LDA run on Fe3TiO6 [R3], under biaxial strain of +2% in the (0001) plane finished: volume per atom = 9.6 Å³ per atom
Stillinger-Weber (force field) run on Cd2SSe [P-4m2], under biaxial strain of +1.5% in the (110) plane finished: volume per atom = 26.7 Å³ per atom
PET-MAD-S 1.6 (machine-learned potential) run on Ni2HfSi2 [I4/mmm], under biaxial strain of +2% in the (100) plane finished: volume per atom = 13.5 Å³ per atom
MACE-MPA-0 (machine-learned potential) run on SnRuBa2O6 [Fm-3m] finished: volume per atom = 14.2 Å³ per atom
WC run on α-Ga2O3 [R-3c] finished: volume per atom = 9.9 Å³ per atom [experiment: Ga2O3 (C2/m): volume = 10.44 Å³/atom (273 K, diffraction)]
PET-MAD-S 1.6+D3(BJ) (machine-learned potential) run on Ga4SeS3 [P3m1], -1.6% biaxial strain in the (0001) plane finished: volume per atom = 21.6 Å³ per atom
GGA-PBE run on rock-salt ZrN [Fm-3m], at 2 GPa finished: volume per atom = 12.1 Å³ per atom [experiment: ZrN (Fm-3m) at ambient pressure: volume = 11.99 Å³/atom (diffraction)]
PBE+D3(BJ) run on Ta3VS7Se [P3m1] finished: volume per atom = 18.1 Å³ per atom
GGA-PBEsol run on B4N3P [Pmm2], +1.2% uniaxial strain along [010] finished: volume per atom = 7.2 Å³ per atom
PET-OMat-S (machine-learned potential) run on CuPt-ordered GaInSb2, uniaxial [11-20] strain of +2% finished: volume per atom = 33.6 Å³ per atom
GGA-PBE run on HfNbNi2 [P4/mmm] finished: volume per atom = 15.3 Å³ per atom
PET-OMat-S (machine-learned potential) run on HfZr3O8 [P-4m2], +1% biaxial strain in the (001) plane finished: volume per atom = 11.7 Å³ per atom